First-principles data

According to r2SCAN+D3(BJ), nitrogen-site fluorine (next to 3 Hf, 2 Ti and 1 Zr) in Ti2ZrHf5N4 [P1] (substituted fraction x = 1/12) has a DOS within ~0.4 eV of EF of 0.437 states/eV per atom. At the r²SCAN level, a neutral vacant molybdenum site (3-fold site) in MoTaC2 [P-6] (supercell size: 36 atoms, reference: pure elements) shows a ΔEf of 3.97 eV. At the r²SCAN level, the (110) surface of MgNb2Ir3 [P4/mmm] (4.1 Å film) (remark: doubtful) shows a DOS within ~0.2 eV of EF of 0.682 states/eV per atom. According to optB86b-vdW, the (110) facet of ZrHfCSi [P4/mmm] (film 12.5 angstroms in thickness) has a work function of 4.74 eV. According to GGA-PBEsol, the (11-20) facet of ordered MgSe0.25Te0.75 [R3m] (film 6.7 angstroms in thickness) has an E_surf of 0.40 J/m^2. According to HSE, Br substituting for Cl (site 1 of 2) in Rb2ReFCl5 [I4mm] (1 in 20) has a lattice parameter a of 7.188 angstrom, a c lattice constant of 10.06 angstrom, a mean shortest interatomic distance from the doping site of 2.506 angstrom and a ΔV/V (per-atom volumes) of 0.996 %. At the PET-OMat-S (machine-learned potential) level, a neutral aluminum-on-zinc antisite defect in AlZn2Nb [P4/mmm] (supercell size: 32 atoms, reference: pure elements) shows a ΔEf of -0.20 eV. At the r²SCAN level, ScAlN2 [Cm] shows a theoretical widest gap in the density of states around EF of 0.962 eV and a theoretical occupied-unoccupied gap of 0.962 eV. According to GGA-PBEsol, Na3PS4 [Pmn2_1] has a mean atomic volume of 25.6 Å^3/atom. When Na3PS4 (P-421c) is measured, the volume is 21.44 Å³/atom (300 K, diffraction). At the GGA-PBEsol level, the (100) surface of RhPd8 [I4/mmm] (8.2 Å film) shows a work function of 4.97 eV. At the r²SCAN level, the (110) facet of Pd5HfSc4 [P4/mmm] (film 9.2 angstroms in thickness) (remark: doubtful) shows a DOS within ~0.2 eV of EF of 0.681 states/eV per atom. According to SevenNet-l3i5 (machine-learned potential), In2AlPBi2 [I-4m2] has a mean atomic volume of 33.4 Å^3/atom.